DFT results

With N12, we obtain for AlScCu2Se4 (space group I-42m) (remark: doubtful) a hole mass (harmonic mean over directions) of 0.932 m_e.
Calculations on Mg2CdAs2O8 (space group P-1) with MN12-SX yield a calculated band gap of 4.62 eV.
With HSE, we obtain for Sn2CdHg2S5 (space group R3m) (cell parameters taken from Pb2CdSn2S5) (remark: doubtful: the cells may differ in a second way, such as a distortion that only some of them made, so their differences needn't come from the stated change) a calculated band gap of 0.42 eV.
Calculations on Mn6CrTi5 (space group Immm) (external pressure of 10 GPa) with CHGNet 0.3.0 (machine-learned potential) yield a volume of 12.3 Å³ per atom.
With BLYP, we obtain for BiIn4 (space group C2/m) (remark: doubtful: it includes the strain energy of another functional's geometry) a formation energy of 0.14 eV per atom.
In the lab, Si (diamond cubic, Fd-3m) shows a band gap of 1.1 eV. With GW (G₀W₀@PBE), we obtain for Si (space group C2/m) a calculated band gap of 0.75 eV.
Calculations on InZnPTe (space group R3m) with CAM-B3LYP yield a volume of 27.0 Å³ per atom.
Calculations on Cd6SSe2Te3 (space group Pm) with PET-OMAD-S (machine-learned potential) (remark: without LO-TO splitting) yield a highest zone-center phonon of 258 cm⁻¹.
With DFT-LDA, we obtain for SnPb3Hg2S6 (space group P3m1) (remark: doubtful: it includes the strain energy of another functional's geometry) a formation energy of -0.66 eV per atom.
With GGA-PBEsol, we obtain for Au3Ni4 (space group C2/m) (spins ferromagnetic) a formation energy of 0.10 eV per atom.
Calculations on Pb3MgS4 (space group Cmmm) with MACE-MPA-0 (machine-learned potential) yield a shear modulus (Hill average) of 25.19 GPa, a Young's modulus (Hill average) of 65.32 GPa, a Poisson's ratio (Hill average) of 0.296, a longitudinal speed of sound in a polycrystal of 3.682 km/s, a transverse speed of sound in a polycrystal of 1.980 km/s and an elastic Debye temperature of 225.1 K.
Calculations on H4MnAs3NS6 (space group R3) (+2.25% biaxial strain in the (0001) plane) with r²SCAN yield a largest spin moment on one atom of 4.460 μB, an energy relative to the unstrained cell of 3.678 meV/atom and a mean in-plane stress, positive in tension of 1.354 GPa.